First-principles data

With hybrid DFT (HSE06), we obtain for GeMoF6 (R-3) a largest spin moment on one atom of 1.727 μB. Calculations on La3Y2LuO9 (P3m1) ((10-10) biaxial strain, ε = -1.5%) with DFT (r2SCAN) yield a lattice constant c of 17.60 Å, a density of 6.883 g/cm³, a mean distance to the nearest neighbour of 2.317 Å, a shortest distance from Y to its first shell of neighbours of 2.245 Å and a strain normal to the (10-10) plane of 2.186 %. With PET-OMat-S (machine-learned potential), we obtain for YAgAl (P63/mmc) an energy of formation of -0.41 eV per atom. With DFT (r2SCAN), we obtain for Zr3VSb2As2 (P-6m2) a density of 6.939 g/cm³, a mean distance to the nearest neighbour of 2.710 Å, a lattice constant a of 3.930 Å, a lattice constant c of 25.68 Å and a mean distance from the V site to its 6 nearest neighbours of 2.665 Å. With HISS, we obtain for Sn4TeS7 (P3m1) (+3% biaxial strain in the (0001) plane, other dimensions held) a mean electron mass of 0.48 electron masses. Calculations on NiSbO2 (C2221) (nonmagnetic calculation) with DFT (r2SCAN) yield a lattice constant a of 5.168 Å, a lattice constant b of 8.362 Å, a lattice constant c of 4.911 Å, a density of 6.649 g/cm³ and a mean distance to the nearest neighbour of 1.992 Å. Calculations on BaBe2ZnB2O6F2 (P-3) (4 GPa) with hybrid DFT (HSE06) yield a volume of 9.7 Å³ per atom. With DFT (PBEsol), we obtain for Pd3Co7 (C2/m) a net moment of 1.33 μB per atom. With WC, we obtain for InGa2BAs4 (P-4m2) (remark: doubtful: it includes the strain energy of another functional's geometry) an energy of formation of -0.04 eV per atom. Calculations on Fe6CoNi5 (P2/m) with EAM (force field) yield a bulk modulus of 139 GPa. With PBEsol+DMFT, we obtain for Fe4CoAl5 (P4/mmm) a largest lasting moment of a d shell in the paramagnet of 0.607 μB, a largest instantaneous moment of a d shell of 1.733 μB and a mass enhancement of the quasiparticles of 1.694. With MS1, we obtain for CdCeCu2 (P63/mmc) a net moment of 0.28 μB per atom. Calculations on Ta2MoSi5C8 (R3m) with DFT (r2SCAN) yield an energy of formation of -0.02 eV per atom. Calculations on Cd4PbTe5 (R-3m) with DFT (r2SCAN) yield an energy of formation of -0.42 eV per atom. Calculations on FrCrF6 (R-3m) (nonmagnetic calculation) with DFT (r2SCAN) yield a lattice constant a of 7.930 Å, a lattice constant c of 7.933 Å, a density of 4.485 g/cm³ and a mean distance to the nearest neighbour of 1.949 Å. With r²SCAN+rVV10, we obtain for Ir2Ni (P-3m1) (-1.5% biaxial strain in the (11-20) plane) a density of states within about 0.2 eV of the Fermi level of 1.107 states/eV per atom, a mean Fermi velocity of 4.521 10⁵ m/s, an energy relative to the unstrained cell of 12.75 meV/atom and a mean in-plane stress, positive in tension of -10.67 GPa. Calculations on Pt5NiAu4 (P4/mmm) with EAM (force field) (remark: doubtful: it relaxed to a cell whose proportions differ from the given one's by over 8%) yield a lowest optical phonon at the zone centre (negative if imaginary) of 29.92 cm⁻¹. With revTPSS, we obtain for PbFe2Cl6 (P-31m) (fixed PbMn2Cl6 cell) a calculated band gap of 0.00 eV. With HSE06+D3(BJ), we obtain for HfSe2 (Pa-3) a calculated smallest direct gap of 0.784 eV and an energy relative to the Pnma structure of 145.5 meV/atom. In experiments on HfSe2 (1T, P-3m1), the smallest direct gap is 2.02 eV (reflectivity). Calculations on NbRu5CuAl5 (I-4m2) with DFT (PBEsol) yield an elastic constant C33 of 331.2 GPa, an elastic constant C44 of 111.8 GPa, a Poisson's ratio (Hill average) of 0.283, a longitudinal speed of sound in a polycrystal of 6.584 km/s, a transverse speed of sound in a polycrystal of 3.621 km/s and an elastic Debye temperature of 504.2 K. With DFT (r2SCAN), we obtain for tetragonal SrSnO3 ((001) biaxial strain, ε = +1.5%) (remark: doubtful) a hole mass (harmonic mean over directions) of 1.730 m_e. With SCAN+rVV10, we obtain for Nb2MoRu (P4/mmm) a volume of 16.0 Å³ per atom. Calculations on Bi2RuFeO6 (C2/m) with DFT (PBEsol) yield a calculated band gap of 0.00 eV. With hybrid DFT (HSE06), we obtain for GaBiS4 (Cmmm) (remark: doubtful: it includes the strain energy of another functional's geometry) an energy of formation of 0.07 eV per atom. With DFT (PBEsol), we obtain for SrPt2PbGe (P4/nmm) a density of states within about 0.2 eV of the Fermi level of 0.517 states/eV per atom. Calculations on CoRh4Ni2Cu (P4mm) (fixed CoPt4Ni2Cu cell) with DFT (PBEsol) yield a mean distance to the nearest neighbour of 2.595 Å and a mean distance from the Rh site to its 12 nearest neighbours of 2.640 Å. With SevenNet-0 (machine-learned potential), we obtain for Zr2VN3 (Immm) (+1% uniaxial strain along [100]) a volume of 11.3 Å³ per atom. With DFT (r2SCAN), we obtain for TiNb3W3Al (R3) (+1.5% uniaxial strain parallel to [11-20]) a volume of 16.7 Å³ per atom. With DFT (LDA), we obtain for La2YCu3O6 (C2/m) (+3% biaxial strain in the (001) plane) (remark: doubtful) a mean electron mass of 0.65 electron masses. With DFT (PBEsol), we obtain for Ca4AgSnN2 (Amm2) a density of states within about 0.2 eV of the Fermi level of 0.295 states/eV per atom. Calculations on Au5Cd4 (I4/mmm) with DFT (PBEsol) yield an energy of formation of -0.12 eV per atom. Calculations on NbCo3 (I4/mmm) with DFT (r2SCAN) (remark: doubtful: it includes the strain energy of another functional's geometry) yield an energy of formation of 0.01 eV per atom. As measured, NbCo3 (phase not stated) has a formation enthalpy of -14.1 kcal/mol (298 K).